DFT results

Experiment gives HfTe5 (Cmcm) a band gap of 0.03 eV (single crystal, 185 K, ARPES). HfTe₅ [Cmcm, No. 63] was studied in rev-vdW-DF2, where its calculated band gap equals 0.00 eV.